Computed values

[GGA-PBEsol] Rb2SeCl6 (Fm-3m): bulk elastic modulus = 14 GPa
[SevenNet-0 (machine-learned potential)] V4HfSiN2 (P-6m2) (remark: doubtful: the cell is unstable against strain in DFT): bulk elastic modulus = 179 GPa
[PET-MAD-S 1.6+D3(BJ) (machine-learned potential)] In₂SeTe (P6̄m2, no. 187), P6̄m2 chemical order, 0% hetero-pairs: bulk elastic modulus = 27 GPa
[PET-OMAD-S+D3(BJ) (machine-learned potential)] Ca₂Cl₆Pb (P3̄1c, no. 163): bulk elastic modulus = 21 GPa
[MACE-MPA-0 (machine-learned potential)] Fe₄Si₃Ti (P4/mmm, no. 123): bulk elastic modulus = 273 GPa
[GGA-PBEsol] Au₃GaSr (P4/nmm, no. 129): bulk elastic modulus = 81 GPa
[PET-MAD-S 1.6 (machine-learned potential)] SrAu2SiS4 (I222): bulk elastic modulus = 31 GPa
[HSE06 hybrid DFT] GaIrLaSi (Cmcm, no. 63): bulk elastic modulus = 112 GPa
[HSE06 hybrid DFT] AlMnNbPt (F4̄3m, no. 216) (remark: doubtful: the cell is unstable against strain in DFT): bulk elastic modulus = 155 GPa
[GFN1-xTB (tight binding)] AlPt₇ (Fm3̄m, no. 225): bulk elastic modulus = 189 GPa
[PET-OMAD-S (machine-learned potential)] Al₃MoRu₄ (P4/mmm, no. 123): bulk elastic modulus = 227 GPa
[r2SCAN meta-GGA] BiGaO₆Se (P312, no. 149), cell parameters taken from BiGaTeO₆: bulk elastic modulus = 116 GPa
[r2SCAN meta-GGA] CoFe₄NiPd₂ (I4/mmm, no. 139): bulk elastic modulus = 174 GPa
[GGA-PBEsol] CsCl-type FeRh: bulk elastic modulus = 224 GPa
[PET-OMat-S (machine-learned potential)] Co₈FePt₃ (P2/m, no. 10): bulk elastic modulus = 135 GPa
[GGA-PBEsol] Li₂NaRh₃Te₆ (R3̄, no. 148): bulk elastic modulus = 46 GPa
[PET-OMat-S (machine-learned potential)] CoTi₅Zn₄ (P4/mmm, no. 123): bulk elastic modulus = 118 GPa
[HSE06 hybrid DFT] ZrTiPd2Si2 (P-4m2): bulk elastic modulus = 157 GPa
[r2SCAN meta-GGA] C₄HfV₂W (C2/m, no. 12): bulk elastic modulus = 295 GPa
[r2SCAN meta-GGA] Ag₃Zn₈ (C2/m, no. 12): bulk elastic modulus = 100 GPa
[HSE06 hybrid DFT] SrMgPd2Hg (I-4m2): bulk elastic modulus = 62 GPa
[PET-OMat-S (machine-learned potential)] AgCu₆In (P6̄m2, no. 187): bulk elastic modulus = 119 GPa
[GGA-PBEsol] Cr₂N (Pbcn, no. 60): bulk elastic modulus = 311 GPa; vs lab value: Cr2N (P-31m): bulk modulus = 275 GPa (powder, synchrotron X-ray diffraction in a diamond anvil cell)
[GGA-PBEsol] HgK₂Se₄Si (I4̄2m, no. 121): bulk elastic modulus = 24 GPa
[SevenNet-l3i5 (machine-learned potential)] AlPd₇ (I4/mmm, no. 139): bulk elastic modulus = 178 GPa
[HSE06 hybrid DFT] Ca₂Ni₃ (P3̄m1, no. 164): bulk elastic modulus = 41 GPa
[GGA-PBEsol] Ag₂CdCl₄ (C2/m, no. 12): bulk elastic modulus = 27 GPa
[PET-OMat-S+D3(BJ) (machine-learned potential)] Cd₂MgTe₇Zn₄ (R3m, no. 160): bulk elastic modulus = 43 GPa
[r2SCAN+D3(BJ)] S₇TaTeW₃ (P3m1, no. 156): bulk elastic modulus = 59 GPa
[r2SCAN meta-GGA] MoNb₂W (Fm3̄m, no. 225): bulk elastic modulus = 235 GPa
[SevenNet-0 (machine-learned potential)] InRh₃Zn₂ (P4/mmm, no. 123): bulk elastic modulus = 169 GPa
[MACE-MPA-0 (machine-learned potential)] Co₂NbTa₃W₂ (Pmm2, no. 25): bulk elastic modulus = 227 GPa